Calculated properties

Compound, Symmetry, System, experimental value, Theory, Remark, Result
Zn3S2Se, No. 8, "P_Se center (site 2 of 2), on 1 of 6 sublattice sites", -, PBE, -, lattice parameter a 14.51 Å; lattice constant b 3.867 Å; c lattice constant 9.378 Å; average distance from the dopant site to its 4 nearest neighbors 2.324 Å; relative change in mean atomic volume -0.880 %
ordered Sn0.75Ge0.25O2, No. 12, "vanadium at the Sn position (site 1 of 2), on 1 of 12 sublattice sites", -, PBEsol, -, total spin magnetic moment of the cell 0.952 μ_B; largest single-site spin moment (m_max) 0.720 μ_B
half-Heusler LuNiSb, F-43m, "neutral Sb vacancy, 24-atom cell, from the pure elements", -, PET-OMat-S (machine-learned potential), -, defect formation energy 4.5 eV
SrMgInAg, No. 139, -, -, PBEsol, -, computed band gap 0.0 eV
B2NP, R3m, "(11-20) surface, 5.8 Å film", -, PW91, doubtful: it includes the strain energy of another functional's geometry, surface energy per unit area 0.0 J/m^2
La8Te, No. 189, -, -, PBE, -, electronic density of states near the Fermi level (within about 0.4 eV) 1.288 states/eV per atom
NiCoSi4, No. 166, "neutral Ni_Co center, 24 atoms per supercell, pure elements as reference", -, MACE-MPA-0 (machine-learned potential), -, defect formation energy 0.4 eV
AlGaO3, P-1, "Pb substituting for Al, 1 in 6", -, PW91, doubtful, total spin magnetic moment of the cell 0.958 μ_B
copper tantalum selenide, No. 215, -, "band gap 2.43 eV (powder, optical absorption)", r²SCAN, -, computed band gap 1.8 eV
Co2Ni, No. 164, "(0001) facet, film 18.0 angstroms in thickness", -, LDA, -, E_vac − EF 5.5 eV
Ti4C2Te3Se, Amm2, -, -, r2SCAN+rVV10, doubtful: it includes the strain energy of another functional's geometry, mixing enthalpy with respect to I4/mmm Ti2CTe2 and I4/mmm Ti2CSe2 -3.466 meV/atom
Zn2SnGeO6, No. 146, "neutral Sn_Ge center, simulation box of 40 atoms", -, PBE, -, computed largest spacing between adjacent energy levels near the Fermi level 1.249 eV; computed E_LUMO − E_HOMO 1.249 eV